Simulation summary

## AlAu3O6 [C2/m, no. 12], +1% uniaxial strain along [010]
GGA-PBEsol results
remark: doubtful: two programs disagree under PBEsol
mean atomic volume: 12.4 Å3/atom

## AuGaSc [C2/m, no. 12]
PET-OMAD-S (machine-learned potential) results
wavenumber of the lowest-lying optical phonon at the Brillouin zone centre (negative if imaginary): 65.20 cm-1

## ordered Sr0.2Ca0.8Ag [P4/mmm, no. 123]
HSE results
DOS within ~0.2 eV of EF: 0.622 states/eV per atom

## C8H4N2S2 [P21/c, no. 14], at 4 GPa
rVV10 results
mean atomic volume: 9.9 Å3/atom
expt.: C8H4N2S2 (P21/c) at ambient pressure: volume = 11.69 Å³/atom (153 K, diffraction)

## WCu2Al [P4/mmm]
GGA-PBEsol results
mean atomic volume: 13.0 Å3/atom

## CuPt2Zn [Cmmm, no. 65]
PET-OMAD-S (machine-learned potential) results
remark: without LO-TO splitting
maximum zone-center phonon frequency (no LO-TO splitting): 226 cm-1

## Au5Sn [C2/m, no. 12]
OFR2 results
DOS within ~0.2 eV of EF: 0.287 states/eV per atom

## CsGeO6Br [P312]
r²SCAN results
mass per unit volume: 4.442 g/cc
average nearest-neighbor distance: 1.953 Å
unit-cell edge length a: 4.898 Å
c lattice constant: 6.862 Å

## CdAl4P4S [R3m]
GGA-PBEsol results
calculated direct gap Eg,dir: 2.285 eV

## Al2As5GaIn3P [Cm, no. 8]
LAK results
conduction-band effective mass: 0.08 m0

## CoFe4In2 [R-3m, no. 166], -0.75% uniaxial strain along [0001]
GGA-PBEsol results
average strain perpendicular to the loading direction: 0.197 %

## Ge2Pd4Si2V2Zr [Immm, no. 71], on the lattice of Hf2ZrPd4Ge2Si2
r²SCAN results
DOS within ~0.4 eV of EF: 0.623 states/eV per atom

## AgBC4P4 [P-43m, no. 215]
r²SCAN results
remark: doubtful
hole eff. mass (directional harmonic avg.): 2.209 m0

## Ba3Mn2O3S4 [P63, no. 173]
PBEsol+DMFT results
calculated band gap: 0.00 eV

## epsilon1-copper germanide [Pmmn, no. 59]
vdW-DF results
remark: doubtful: it includes the strain energy of another functional's geometry
formation enthalpy: 0.13 eV per atom

## IrCoCu2Al6 [P3m1], +4.5% shear strain between [0001] and [1-100]
mBEEF results
DOS within ~0.2 eV of EF: 0.253 states/eV per atom

## dibarium trisilicate (Ba2Si3O8) [P21, no. 4], -1.5% biaxial strain in the (001) plane
r²SCAN results
calculated direct gap Eg,dir: 5.259 eV

## Fe2In [P-3m1, no. 164]
r²SCAN results
mean atomic volume: 14.7 Å3/atom

## NaBa2Fe2N3 [C2/c]
GGA-PBEsol results
formation enthalpy: -0.52 eV per atom

## terbium oxysulfide (Tb2O2S) [I4/mmm, no. 139]
SevenNet-l3i5 (machine-learned potential) results
formation enthalpy: -3.07 eV per atom
expt.: Tb2O2S (P-3m1): formation enthalpy = -1763 kJ/mol (powder, average of compiled experimental values)

## Mg7MnO8 [P4/mmm, no. 123]
GGA-PBEsol results
mean atomic volume: 9.5 Å3/atom

## C3Ge3Sn4 [R3m, no. 160], at 10 GPa
CHGNet 0.3.0 (machine-learned potential) results
mean atomic volume: 17.4 Å3/atom

## Al2AsB2InSb4 [Imm2, no. 44]
MACE-MPA-0 (machine-learned potential) results
formation enthalpy: 0.12 eV per atom

## cubic perovskite strontium ferrate(IV) [Pm-3m, no. 221], -1% biaxial strain in the (111) plane
HSE results
calculated band gap: 0.00 eV
expt.: SrFeO3 (Pm-3m): band gap = 0.0 eV (film, ellipsometry)

## MnPd8 [I4/mmm, no. 139], spins ferromagnetic
GGA-PBEsol results
mean atomic volume: 14.4 Å3/atom

## V2GaS4 [Fd-3m]
PBEsol+SOC results
remark: not the ground state
max. atomic spin moment ms: 2.074 Bohr magnetons
max. abs. orbital moment on a single atom: 0.046 Bohr magnetons

## Al7P2AsSb4 [R3m]
r²SCAN results
hole eff. mass (directional harmonic avg.): 0.269 m0

## FeNb6Sb2 [P-62m, no. 189]
r²SCAN+rVV10 results
DOS within ~0.2 eV of EF: 0.655 states/eV per atom

## HgK2S4Sn [C2, no. 5]
r²SCAN results
formation enthalpy: -0.89 eV per atom

## selenium (Se) [Pm-3m, no. 221]
r²SCAN results
calculated band gap: 0.00 eV
expt.: Se (P3121): band gap = 1.8 eV (298 K)

## Pb2STe [C2/m]
HSEsol results
calculated band gap: 0.98 eV

## Ag2Pt5Zr [I4/mmm, no. 139]
EAM (force field) results
wavenumber of the lowest-lying optical phonon at the Brillouin zone centre (negative if imaginary): 53.58 cm-1